Calculated properties

## Li3NbS4 in P-43m, on the lattice of Li3CrS4
DFT-PBEsol results
mean nearest-neighbor separation: 2.337 Å
Nb-site bond length averaged over the 4 nearest neighbours: 2.265 Å

## TiAgGa$_{2}$ in Fm$\bar{3}$m, No. 225
SCAN results
remark: doubtful: it includes the strain energy of another functional's geometry
formation enthalpy: -0.12 eV per atom

## InGa$_{3}$N$_{2}$As$_{2}$ in Pm, No. 6
DFT-PBE results
formation enthalpy: -0.07 eV per atom

## Hf$_{3}$Ti$_{3}$C$_{4}$ in P3m1, No. 156
DFT (LDA) results
remark: doubtful
D(E) averaged from about 0.2 eV below to about 0.2 eV above E$_{F}$: 0.264 states/eV per atom

## SiO2 in P6322
DFT (LDA) results
remark: doubtful: it includes the strain energy of another functional's geometry
formation enthalpy: -3.13 eV per atom
experimental value: SiO2 (crII): formation enthalpy = -910.7 kJ/mol (298.15 K)

## cubic Laves phase CaIr$_{2}$
PET-OMat-S (machine-learned potential) results
formation enthalpy: -0.46 eV per atom

## Li$_{2}$TaNbO$_{6}$ in R3, No. 146, external pressure of 2 GPa
DFT-PBEsol results
remark: without LO-TO splitting
highest Γ-point phonon frequency: 898 1/cm

## Sr$_{2}$HfSnO$_{6}$ in P4/mmm, No. 123, external pressure of 2.5 GPa
DFT-PBEsol results
electron effective mass m*: 0.32 m_0

## K2NaCl3 in P-3m1, +2.4% biaxial strain in the (0001) plane
HSE06@PBE results
computed smallest valence-to-conduction band gap at the same k-point: 6.099 eV

## w-InN, -0.75% (0001) biaxial strain
DFT-PBEsol results
E$_{strain}$: 1.548 meV/atom
⟨σ$_{∥}$⟩ (tension positive): -1.924 GPa

## PtNi$_{2}$TeO$_{6}$ in R3, No. 146
MACE-MPA-0 (machine-learned potential) results
remark: without LO-TO splitting
highest Γ-point phonon frequency: 584 1/cm

## NbCuCoAg in Pmmm
MACE-MPA-0 (machine-learned potential) results
bulk modulus B: 149 GPa

## MnFeCo$_{4}$Ni$_{2}$ in P3m1, No. 156, -1% (0001) biaxial strain
DFT (LDA) results
total magnetic moment per atom: 0.96 μB per atom

## In$_{7}$Ga in Cmmm, No. 65, uniaxial [100] strain of +1.5%
DFT-PBE results
atomic volume: 26.5 Å³ per atom

## Na$_{3}$BrI$_{2}$ in P$\bar{3}$m1, No. 164, +1% (0001) biaxial strain
DFT-PBE results
total (electronic + ionic) dielectric constant: 8.1

## Li$_{2}$La$_{2}$Si$_{3}$O$_{10}$ in I4/mmm, No. 139
DFT-PBEsol results
electron effective mass m*: 0.69 m_0

## Ba$_{3}$AsPO$_{8}$ in R3m, No. 160, uniaxial strain ∥ [0001]: +4.5%, transverse dimensions constant
DFT-r2SCAN results
mean nearest-neighbor separation: 1.884 Å
shortest bond length from O to its first coordination sphere: 1.544 Å
longest O bond length in the first coordination shell: 1.708 Å

## wurtzite AlAs in P63mc
DFT (LDA) results
Debye temperature from elastic constants: 389.3 K
experimental value: AlAs (sphalerite, F-43m): Debye temperature = 400 K

## NiAs-type TiAs in P63/mmc, started as NiAs type
DFT (LDA) results
remark: doubtful: it includes the strain energy of another functional's geometry
energy relative to the P63/mmc phase: 29.90 meV/atom

## HfTi$_{5}$N$_{6}$ in C2/m, No. 12, +1.6% biaxial strain parallel to (010), zero out-of-plane strain
RPBE results
computed band gap: 0.00 eV

## α-CuInSe$_{2}$, uniaxial [001] strain of -2%
DFT-PBE results
atomic volume: 25.3 Å³ per atom
experimental value: unstrained CuInSe2 (I-42d): volume = 24.30 Å³/atom (293 K, diffraction)

## MgPb$_{3}$ in Pm$\bar{3}$m, No. 221
DFT-r2SCAN results
mean magnitude of the group velocity on the Fermi surface: 8.034 10⁵ m/s

## YSeH in P-6m2, +1.5% biaxial strain in the (0001) plane, other dimensions held
revPBE results
harmonic mean of the directional hole effective masses: 0.226 m_0
E$_{strain}$: 4.063 meV/atom
⟨σ$_{∥}$⟩ (tension positive): 2.897 GPa

## TiSe$_{2}$ in P$\bar{3}$m1, No. 164, lattice parameters set to SnSe$_{2}$ values
DFT-PBEsol results
mean magnitude of the group velocity on the Fermi surface: 2.016 10⁵ m/s